{"formula": "InO3Sc", "sg": "R3c", "xc": "SevenNet-0 (machine-learned potential)", "average volume per atom [Å3/atom]": 12.6}
{"formula": "cubic BaO3Ti", "xc": "DFT (PBEsol)", "average volume per atom [Å3/atom]": 12.6, "experimental value": "volume 12.86 Å³/atom (diffraction)"}
{"formula": "ordered InP0.25As0.25Sb0.5", "sg": "I-4", "case": "+0.75% equibiaxial strain in (001)", "xc": "PET-OMat-S (machine-learned potential)", "average volume per atom [Å3/atom]": 32.2}
{"formula": "AuCl2Li", "sg": "R-3m", "case": "at p = 9 GPa", "xc": "DFT (PBE)", "average volume per atom [Å3/atom]": 16.6}
{"formula": "brannerite-type O6V2Zn", "xc": "DFT (PBEsol)", "average volume per atom [Å3/atom]": 10.9, "experimental value": "O6V2Zn (C2): volume 11.07 Å³/atom (diffraction)"}
{"formula": "B1 BrNa", "xc": "PBEsol+D3", "average volume per atom [Å3/atom]": 25.4, "experimental value": "volume 26.64 Å³/atom (diffraction)"}
{"formula": "AgFeF4", "sg": "Cmmm", "case": "-0.5% uniaxial strain along [100]", "xc": "MACE-MPA-0 (machine-learned potential)", "average volume per atom [Å3/atom]": 15.3}
{"formula": "C2N3Zr5", "sg": "C2/m", "case": "+0.75% strain applied along the [100] axis", "xc": "SevenNet-0 (machine-learned potential)", "average volume per atom [Å3/atom]": 12.7}